Calculated properties

HISS gives rhombohedral Ti2B [R3m, rhombohedral] a volume of 13 Å³/atom.
PBE0 predicts that orthorhombic Cs2Pd2PtSe4 [Fmmm, orthorhombic] (+0.75% biaxial strain in the (010) plane) has a calculated smallest direct gap of 2.816 eV.
DFT-PBEsol gives rhombohedral LiMg3Ge8 [R-3m, rhombohedral] a lowest optical phonon at the zone centre (negative if imaginary) of 72.36 cm⁻¹.
DFT (LDA) predicts that PbGe2Br6 [C2/m] (remark: doubtful: it relaxed to a cell whose proportions differ from the given one's by over 8%) has a volume of 35 Å³/atom.
DFT-PBEsol gives tetragonal Na2BeGeS4 [I-4, tetragonal] a static dielectric constant of 10.
DFT-r2SCAN gives ZnHgS2 [P-4m2] a density of 6.060 g/cm³, a mean distance to the nearest neighbour of 2.402 Å, a mean distance from Zn to its 4 nearest neighbours of 2.351 Å and a mean distance from Hg to its 4 nearest neighbours of 2.556 Å.
vdW-DF-cx gives rock-salt calcium telluride a calculated smallest direct gap of 2.826 eV.
DFT-PBEsol gives Mg3BeS4 [R-3m] a lowest optical phonon at the zone centre (negative if imaginary) of -158.1 cm⁻¹, a mean electronic relative permittivity of 6.227, a long-wavelength refractive index (mean over directions) of 2.495 and a birefringence (extraordinary less ordinary index) of -0.026.
DFT-HSE06 predicts that BaIr2As2 [I4/mmm] (remark: doubtful: it includes the strain energy of another functional's geometry) has a formation energy of -0.8 eV/atom.
DFT-HSE06 gives triclinic CaAg2SiSeS3 [P1, triclinic] a calculated band gap of 1.6 eV.
HSE12s gives monoclinic Fe8Co3Ni [C2/m, monoclinic] (remark: doubtful: the cell and its end members may not have kept one structure) an energy of mixing from Fe2Co and Fe2Ni in the I4/mmm structure of -11.00 meV/atom.
WC gives rhombohedral SrRhF6 [R-3, rhombohedral] a magnetic moment of 0.1 μB/atom.
Experiment gives unstrained BaBiO3 (C2/m) a volume of 16.35 Å³/atom (diffraction). HSE12s gives monoclinic barium bismuthate [C2/m, monoclinic] (-1% biaxial strain in the (001) plane) a volume of 16 Å³/atom.
PET-MAD-S 1.6+D3(BJ) (machine-learned potential) gives monoclinic CdHg3O4 [Pm, monoclinic] (-2% biaxial strain in the (010) plane) (remark: without LO-TO splitting) a highest zone-center phonon of 611 cm-1.
DFT-r2SCAN predicts that MnSi4 [Im-3m] (on the lattice of MnGe4) (remark: doubtful; without LO-TO splitting) has a highest zone-center phonon of 334 cm-1.
r2SCAN+D4 gives orthorhombic Cs2K3NaH4Br2 [Amm2, orthorhombic] (remark: without LO-TO splitting) a highest zone-center phonon of 917 cm-1.
PET-OMat-S (machine-learned potential) gives tetragonal ScGaAlN3 [I4mm, tetragonal] (-1.6% uniaxial strain along [001]) an energy relative to the unstrained cell of 2.060 meV/atom and a uniaxial stress, positive in tension of -4.251 GPa.
TM gives SrHfP2O8 [P-3m1] an electron effective mass of 0.67 m_e.
AM05+SOC gives cubic copper selenophosphate (Cu3PSe4) [P-43m, cubic] a density of states within about 0.2 eV of the Fermi level of 0.359 states/eV per atom.
SevenNet-0 (machine-learned potential) gives Sc3Mn2Pd [P4/mmm] (remark: doubtful: it relaxed to a cell whose proportions differ from the given one's by over 8%; without LO-TO splitting) a highest zone-center phonon of 210 cm-1.
DFT-r2SCAN gives hexagonal Sc3Ir2In3 [P-62m, hexagonal] a resistivity from phonons at 300 K (in the basal plane) of 30.46 μΩ cm, a resistivity from phonons at 300 K (along c) of 17.42 μΩ cm, an electron-phonon coupling constant λ of 0.467 and an electrons' mean free path at 300 K of 5.714 nm.
DFT-r2SCAN gives tetragonal BeHg4Se5 [I-4, tetragonal] (remark: doubtful) a mean lattice thermal conductivity at 300 K of 0.467 W/(m K), a lattice thermal conductivity along the c axis at 300 K of 0.436 W/(m K) and a mean lattice thermal conductivity at 300 K with a single isotope of each element of 0.467 W/(m K).
DFT-PBEsol gives cubic copper thiophosphate (Cu3PS4) [P-43m, cubic] a formation energy of -0.3 eV/atom.
DFT-HSE06 predicts that orthorhombic AuAgIn3Sn [Pmm2, orthorhombic] has a volume of 25 Å³/atom.